Simulation summary

Cr [Im-3m] by PBEsol => cell volume per atom 11 Å^3/atom; vs lab value: volume = 11.99 Å³/atom (diffraction)
PdNiGe2 [Pmc2_1] by MACE-MPA-0 (machine-learned potential) => cell volume per atom 15 Å^3/atom
Al2AsP [P-4m2], 2 + 2 superlattice by MACE-MPA-0 (machine-learned potential) => cell volume per atom 22 Å^3/atom
Rh2SiGe [P21/c], 2 + 2 superlattice by PBEsol => cell volume per atom 14 Å^3/atom
γ′-Ni3Ga by CHGNet 0.3.0 (machine-learned potential) => cell volume per atom 11 Å^3/atom
AuCuSn [I4/mmm] by PBEsol => cell volume per atom 18 Å^3/atom
HfZrN2 [P-6m2] by PBE => cell volume per atom 12 Å^3/atom
Pb3CdSe2S2 [R3m], 2/2 superlattice by PBEsol => cell volume per atom 25 Å^3/atom
Co2NiPdGeSi3 [Pm], 1/1 superlattice by PBEsol => cell volume per atom 13 Å^3/atom
SiGe [I-4m2], 3/3 superlattice by GFN1-xTB (tight binding) => cell volume per atom 23 Å^3/atom
Th2N2BrCl [P2_1/m], 2/2 superlattice by PBEsol => cell volume per atom 20 Å^3/atom
calcium bromide chloride (CaBrCl) [F-43m], 1/1 superlattice by PBEsol => cell volume per atom 27 Å^3/atom
Y2MnNiO6 [P-3m1], 2/2 superlattice by LDA => cell volume per atom 12 Å^3/atom
CaCdAsH [P4/mmm], 2/2 superlattice by PBEsol => cell volume per atom 19 Å^3/atom
MgZnO2 [P-4m2], 3 + 3 superlattice by PBEsol => cell volume per atom 12 Å^3/atom
HfZrMo2N4 [P-6m2], 1 + 1 superlattice by PET-MAD-S 1.6 (machine-learned potential) => cell volume per atom 11 Å^3/atom
InAlO3 [Cm] by SevenNet-0 (machine-learned potential) => cell volume per atom 12 Å^3/atom
Co2PdPtNi2 [P3m1], 1/1 superlattice by PBEsol => cell volume per atom 12 Å^3/atom
hafnium orthosilicate (HfSiO4) [Cmmm] by PBEsol => cell volume per atom 10 Å^3/atom; vs lab value: HfSiO4 (I41/amd): volume = 10.73 Å³/atom (diffraction)
HZO (HfZrO4) [Pc], 1/1 superlattice by PET-OMAD-S+D3(BJ) (machine-learned potential) => cell volume per atom 11 Å^3/atom
Nb2CN [P-6m2], 2/2 superlattice by MACE-MPA-0 (machine-learned potential) => cell volume per atom 11 Å^3/atom
TiWO4 [P-42_1m], 2/2 superlattice by SevenNet-0 (machine-learned potential) (remark: doubtful: it relaxed to a cell whose proportions differ from the given one's by over 8%) => cell volume per atom 12 Å^3/atom
InGaAsP [Pmm2], 3/3 superlattice by PET-OMAD-S (machine-learned potential) => cell volume per atom 24 Å^3/atom
Pt2Pd3 [Immm] by PBEsol => cell volume per atom 15 Å^3/atom